At the PET-OMat-S+D3(BJ) (machine-learned potential) level, Ga3AlAs3Sb (R3m) (+3.6% shear strain between [0001] and [1-100]) (remark: without LO-TO splitting) shows a maximum zone-center phonon frequency (no LO-TO splitting) of 346 cm^-1.
According to r2SCAN, InAlSb₂ (P3m1) (-2.25% (0001) biaxial strain) (remark: without LO-TO splitting) has a maximum zone-center phonon frequency (no LO-TO splitting) of 316 cm^-1.
At the r2SCAN level, Ba₂SnGeO₆ (P2₁) (remark: without LO-TO splitting) shows a maximum zone-center phonon frequency (no LO-TO splitting) of 795 cm^-1.
According to r2SCAN, Ir3WO8 (Immm) (remark: without LO-TO splitting) has a maximum zone-center phonon frequency (no LO-TO splitting) of 773 cm^-1.
According to SevenNet-l3i5 (machine-learned potential), Ti₃Ir₂NiAl₃ (P-62m) (remark: without LO-TO splitting) has a maximum zone-center phonon frequency (no LO-TO splitting) of 361 cm^-1.
According to PET-OMat-S (machine-learned potential), HfAuNiZn (F-43m) (remark: without LO-TO splitting) has a maximum zone-center phonon frequency (no LO-TO splitting) of 148 cm^-1.
At the PET-OMAD-S (machine-learned potential) level, V₅Si (Cmmm) (1.5 GPa) (remark: without LO-TO splitting) shows a maximum zone-center phonon frequency (no LO-TO splitting) of 397 cm^-1.
At the PBEsol level, 2H-GaP (+1.5% (10-10) biaxial strain) (remark: without LO-TO splitting) shows a maximum zone-center phonon frequency (no LO-TO splitting) of 353 cm^-1. Experiment gives unstrained GaP (zinc blende, F-43m) a highest zone-centre phonon of 367 cm⁻¹ (Raman spectroscopy).
At the PBEsol level, NaH (Fm-3m) (remark: without LO-TO splitting) shows a maximum zone-center phonon frequency (no LO-TO splitting) of 522 cm^-1. When NaH (Fm-3m) is measured, the highest zone-centre phonon is 500.3 cm⁻¹ (powder, zone-centre TO phonon).
At the r2SCAN level, paramontroseite VO₂ (+1.8% shear deformation between [001] and [100]) (remark: without LO-TO splitting) shows a maximum zone-center phonon frequency (no LO-TO splitting) of 614 cm^-1. As measured, unstrained VO2 (low-temperature phase, P21/c) has a highest zone-centre phonon of 710 cm⁻¹ (infrared-active, E perpendicular to a_m, infrared spectroscopy).
According to HSE06, Mo6As5P (P-62m) (remark: without LO-TO splitting) has a maximum zone-center phonon frequency (no LO-TO splitting) of 376 cm^-1.
At the BEEF-vdW level, K2ZnCl4 (I4/mmm) (on the lattice of Rb2ZnCl4) (remark: without LO-TO splitting) shows a maximum zone-center phonon frequency (no LO-TO splitting) of 188 cm^-1.
At the vdW-DF-cx level, FeGaPb (F-43m) (remark: not the ground state; without LO-TO splitting) shows a maximum zone-center phonon frequency (no LO-TO splitting) of 156 cm^-1.
At the MACE-MPA-0+D3(BJ) (machine-learned potential) level, Cu₂SOH₂ (Pmn2₁) (remark: doubtful: it relaxed to a cell whose proportions differ from the given one's by over 8%; without LO-TO splitting) shows a maximum zone-center phonon frequency (no LO-TO splitting) of 3463 cm^-1.
At the HSE06 level, ScPt2Zn3 (P6/mmm) (-0.5% biaxial strain in the (0001) plane) (remark: without LO-TO splitting) shows a maximum zone-center phonon frequency (no LO-TO splitting) of 295 cm^-1.
According to r2SCAN, In3GaSeS3 (Pm) (remark: without LO-TO splitting) has a maximum zone-center phonon frequency (no LO-TO splitting) of 344 cm^-1.
According to HSE06, K₂MgSnTe₄ (I-42m) (remark: without LO-TO splitting) has a maximum zone-center phonon frequency (no LO-TO splitting) of 252 cm^-1.
According to PBEsol, VMn3Ge2C2 (P3m1) (remark: without LO-TO splitting) has a maximum zone-center phonon frequency (no LO-TO splitting) of 680 cm^-1.
According to PBEsol, HfNb₃Sn₂ (Amm2) (remark: without LO-TO splitting) has a maximum zone-center phonon frequency (no LO-TO splitting) of 211 cm^-1.
At the r2SCAN level, V2Rh3 (Immm) (at 16 GPa) (remark: without LO-TO splitting) shows a maximum zone-center phonon frequency (no LO-TO splitting) of 294 cm^-1.
At the rev-vdW-DF2 level, SnZnTe2 (R3m) (remark: without LO-TO splitting) shows a maximum zone-center phonon frequency (no LO-TO splitting) of 196 cm^-1.
At the PBEsol level, NbW₂Mo₉ (Immm) (-0.75% (010) biaxial strain) (remark: without LO-TO splitting) shows a maximum zone-center phonon frequency (no LO-TO splitting) of 272 cm^-1.
At the r²SCAN+D3(BJ) level, tetradymite-type Bi2Te2Se (R-3m) (+1.8% shear strain between [11-20] and [1-100]) (remark: without LO-TO splitting) shows a maximum zone-center phonon frequency (no LO-TO splitting) of 155 cm^-1. In experiments on unstrained Bi2Te2Se (R-3m), the highest zone-centre phonon is 157.7 cm⁻¹ (8 K, Raman scattering).
At the PET-MAD-S 1.6 (machine-learned potential) level, YScCSe (P6₃mc) (remark: without LO-TO splitting) shows a maximum zone-center phonon frequency (no LO-TO splitting) of 556 cm^-1.
At the r2SCAN level, Cu₂In₂Se₃S (C2) (4 GPa) (remark: without LO-TO splitting) shows a maximum zone-center phonon frequency (no LO-TO splitting) of 318 cm^-1.
According to PET-OMat-S (machine-learned potential), Ba₂IrNiO₆ (Fm-3m) (+3% biaxial strain parallel to (001), zero out-of-plane strain) (remark: without LO-TO splitting) has a maximum zone-center phonon frequency (no LO-TO splitting) of 658 cm^-1.
According to r2SCAN, CsPbBr₃ (I4/mcm) (+1.6% biaxial strain parallel to (110), zero out-of-plane strain) (remark: without LO-TO splitting) has a maximum zone-center phonon frequency (no LO-TO splitting) of 150 cm^-1.
At the PET-MAD-S 1.6+D3(BJ) (machine-learned potential) level, Ca₂In₂S₅ (P-3m1) (remark: without LO-TO splitting) shows a maximum zone-center phonon frequency (no LO-TO splitting) of 405 cm^-1.
According to rVV10, Pt3SeS3Te2 (P3m1) (-1.2% biaxial strain in the (0001) plane) (remark: without LO-TO splitting) has a maximum zone-center phonon frequency (no LO-TO splitting) of 291 cm^-1.
According to r2SCAN, VRh (Cmmm) (+4.5% (100) biaxial strain) (remark: without LO-TO splitting) has a maximum zone-center phonon frequency (no LO-TO splitting) of 317 cm^-1.
According to PBEsol, Mo₂Ni (I4/mcm) (keeping the Ta₂Ni lattice) (remark: without LO-TO splitting) has a maximum zone-center phonon frequency (no LO-TO splitting) of 305 cm^-1.
According to HSE06, Pb₂GeTe₂F₂ (P-4m2) (keeping the Ba₂GeTe₂F₂ lattice) (remark: without LO-TO splitting) has a maximum zone-center phonon frequency (no LO-TO splitting) of 200 cm^-1.